Simulation summary

crystal  space group  system  theory  remark  highest Γ-point phonon frequency [cm^-1]  experiment
rutile SnO₂  P4₂/mnm, #136  -  DFT (PBE)  without LO-TO splitting  684  highest zone-centre phonon 776 cm⁻¹ (rutile, B2g Raman)
ordered K₀.₅Na₀.₅I  R3̄m, #166  (0001)-plane biaxial strain: -1.5%  PET-MAD-S 1.6 (machine-learned potential)  without LO-TO splitting  156  -
L10 PtNi  P4/mmm  -  AM05  without LO-TO splitting  261  -
CuO  P4₂/mmc, #131  under biaxial strain of +1.5% in the (001) plane, other dimensions fixed  DFT (PBE)  without LO-TO splitting  509  unstrained CuO (monoclinic (tenorite), C2/c): highest zone-centre phonon 625 cm⁻¹ (powder, 300 K, Raman spectroscopy)
Al₆P₅As  P4̄m2, #115  -  SevenNet-0 (machine-learned potential)  without LO-TO splitting  418  -
Li2AlPTe  P4/mmm  -  PET-OMat-S (machine-learned potential)  without LO-TO splitting  440  -
YScO₃  R32, #155  -  DFT (PBEsol)  without LO-TO splitting  604  -
Ga₄P₂AsSb  R3m, #160  -  DFT (PBE)  without LO-TO splitting  344  -
ordered InTe₀.₅Se₀.₅  R3m, #160  -  PBE+D3(BJ)  without LO-TO splitting  208  -
SnGeTe2  Pmn21  -  DFT-LDA  without LO-TO splitting  170  -
AuCuPb₄Sn₄  C2, #5  -  PET-OMat-S (machine-learned potential)  without LO-TO splitting  143  -
Hf2ZrTiSe8  P-42m  -  MACE-MPA-0 (machine-learned potential)  without LO-TO splitting  247  -
Mo2S2SeTe  P3m1  -  PET-MAD-S 1.6+D3(BJ) (machine-learned potential)  without LO-TO splitting  428  -
ordered Si₀.₅Ge₀.₂₅Sn₀.₂₅  P3m1, #156  -  MACE-MPA-0 (machine-learned potential)  without LO-TO splitting  393  -
RbAu  Pm3̄m, #221  -  DFT (PBE)  without LO-TO splitting  60  -
3R-WS₂  R3m, #160  +1.2% shear deformation between [11̄00] and [0001]  GFN1-xTB (tight binding)  without LO-TO splitting  445  unstrained WS2 (P63/mmc): highest zone-centre phonon 438.3 cm⁻¹ (powder, 300 K, infrared reflectance)
ordered In₀.₅Ga₀.₅Te  -  2D form  PBE+D3(BJ)  without LO-TO splitting  248  -
ordered Sn₀.₃₇₅Si₀.₆₂₅  Pm, #6  -  SevenNet-l3i5 (machine-learned potential)  without LO-TO splitting  424  -
PbSe  -  sheet  DFT-LDA  without LO-TO splitting  176  -
HfVS₄  Pc, #7  -  PET-OMat-S (machine-learned potential)  without LO-TO splitting  365  -
K₄PbTe₃  I4/mcm, #140  -  PET-OMAD-S (machine-learned potential)  without LO-TO splitting  168  -
SnPbSeTe  P4/mmm  -  DFT (PBE)  without LO-TO splitting  83  -
LaLuNb₂O₈  C2, #5  -  MACE-MPA-0+D3(BJ) (machine-learned potential)  without LO-TO splitting  789  -
TaWRh₆  P4/mmm, #123  -  PET-OMat-S (machine-learned potential)  without LO-TO splitting  218  -